DFT results

zinc-blende aluminum phosphide [F-43m], (110) face, 5.8-Å-thick slab
functional: PW91
ionization energy: 5.60 eV

S-phase MgCuAl2, (010) face, 4.6-Å-thick slab
functional: PBEsol
remark: doubtful
density of states within about 0.2 eV of the Fermi energy: 0.462 states/eV per atom

NbSeSI2, two-dimensional (2D) nanosheet
functional: PBE
EA: 3.90 eV

moganite (silica), (001) face, 3.4-Å-thick slab
functional: PBE0@PBE
ionization energy: 10.13 eV
observed: SiO2 (amorphous): ionisation energy = 9.4 eV

RuNiSi2 [P21], (100) face, 13.7-Å-thick slab
functional: WC
electron work function: 4.44 eV

Mn3Ga [P-6m2]
functional: PBEsol
a-axis lattice constant: 2.559 Å
lattice constant c: 7.954 Å
D_calc: 8.633 g cm⁻³
nearest-neighbor distance averaged over all atoms: 2.439 Å
average distance between Ga and its 12 nearest neighbours: 2.557 Å
observed: Mn3Ga (tetragonal, I4/mmm): density = 7184 kg/m³, or 7.184 g/cm³ (300 K, from X-ray cell)

GdYSb2 [R-3m], neutral gadolinium-on-yttrium antisite defect, supercell size: 28 atoms
functional: PBE
average outward breathing displacement of the defect's nearest neighbours: 0.013 Å
largest host-atom relaxation distance: 0.013 Å

BaSrZrSnO6 [I4/mmm]
functional: PBEsol
remark: doubtful: the cell and its end members may not have kept one structure
alloy formation enthalpy from the P4/mmm parent compounds Ba2ZrSnO6 and Sr2ZrSnO6: 1.854 meV per atom

Ba3Zr2HfO9 [P-3m1], substitutional strontium impurity at the barium site (site 2 of 2), on 1 of 6 sublattice sites
functional: MS2
computed E_gap (HOMO-LUMO): 3.542 eV

HfTiNbVO8 [Cm]
functional: PBE
net spin moment: 0.17 μB per atom

Ge2BiSb3Te5Se3 [Cm]
functional: HSE06
remark: doubtful: the step to a band edge, which was taken from another method's bands, may not hold here
computed bandgap: 0.47 eV

Ti3CrFe4S8 [P-3m1]
functional: LDA
net spin moment: 0.73 μB per atom

TiV2MoO10 [P4mm], substitutional chlorine impurity at the oxygen site (next to 1 V), 10% Cl-doped
functional: HSE06
computed largest energy gap near the Fermi level: 1.607 eV
computed E_gap (HOMO-LUMO): 1.177 eV
net spin magnetization integrated over the cell: 0.999 μB
maximum spin magnetic moment on a single atom: 0.764 μB

zinc-blende GaP [F-43m], (110) surface, 3.8 Å film
functional: HSE06@PBE
ionization energy: 6.03 eV
observed: ionisation energy = 6.01 eV ((110) face)

alpha-gallium nitride, (10-10) face, 11.2-Å-thick slab
functional: HSE06@PBE
computed bandgap: 2.64 eV
observed: bulk GaN (2H, P63mc): band gap = 3.39 eV (300 K)

ordered CsI0.5Br0.5 [I4/mmm], neutral vacant bromine site, biaxial ε∥ = -0.8% on (001), 32 atoms/cell
functional: PBEsol
net spin magnetization integrated over the cell: 1 μB
maximum spin magnetic moment on a single atom: 0.005 μB

HfTe2 (hafnium ditelluride) [Fd-3m], (001) face, 14.1-Å-thick slab
functional: CHGNet 0.3.0 (machine-learned potential)
specific surface energy: 0.12 J/m^2

Hf3S5Se [P3m1], neutral vacant sulfur site (site 2 of 5), 36-atom host supercell, chemical potentials taken from the elemental phases
functional: SevenNet-0+D3(BJ) (machine-learned potential)
E_form: 3.38 eV

rhombohedral Al4C3 [R-3m]
functional: PBE
enthalpy of formation: -0.14 eV per atom
observed: formation enthalpy = -51.6 kcal/mol (298 K)

InGaSeTe [P3m1]
functional: LDA
remark: without LO-TO splitting
highest phonon wavenumber at q = 0 (without LO–TO splitting): 259 cm^-1

orthorhombic barium chloride, (010) face, 4.7-Å-thick slab
functional: PBEsol+D3
ionization energy: 8.01 eV

SnPtS4 [P2/m]
functional: HSE06@PBE
computed minimum direct energy gap: 1.685 eV

IrMn [P4/mmm]
functional: LDA
net spin moment: 0.39 μB per atom

K2SnO3 (potassium stannate) [Pnma], neutral vacant oxygen site (next to 1 Sn), supercell size: 24 atoms
functional: HSE06
computed largest energy gap near the Fermi level: 2.852 eV
computed E_gap (HOMO-LUMO): 2.852 eV

ordered Sc0.5In0.5N [R-3m]
functional: PBE
C13: 86.55 GPa
C33: 353.3 GPa
C44: 92.93 GPa

YGaAlN3 [Cc]
functional: r²SCAN+D3(BJ)-ATM
effective mass of electrons: 0.62 mₑ

CoAl (cobalt aluminide) [R-3m], (10-10) face, 4.7-Å-thick slab
functional: PBE
nearest-neighbor distance averaged over all atoms: 2.386 Å
vertical distance between the film's topmost and bottommost nuclei: 3.905 Å
minimum interatomic distance: 2.357 Å

Si3C, (11-20) film, about 8 Å thick, with Sn for the outermost Si
functional: PBEsol
nearest-neighbor distance averaged over all atoms: 2.021 Å
separation of the outermost nuclei along the surface normal: 8.708 Å
separation between a replacement atom and the closest atom in the rest of the thin film: 2.655 Å

GaH3 (gallane) [Fd-3m]
functional: AM05
enthalpy of formation: 0.19 eV per atom

Cs2SeBr6 (cesium hexabromoselenate) [Fm-3m], (111) face, 6.2-Å-thick slab
functional: LDA
ionization energy: 6.41 eV

ordered W0.5Mo0.5Ge, film with its surfaces parallel to the (10-10) planes, around 8 angstroms thick, outermost germanium swapped out for silicon
functional: LDA
density of states within about 0.2 eV of the Fermi energy: 0.707 states/eV per atom

Ga2O3 [R3m]
functional: PBEsol
ω_max(Γ) of the simulation cell: 743.9 cm^-1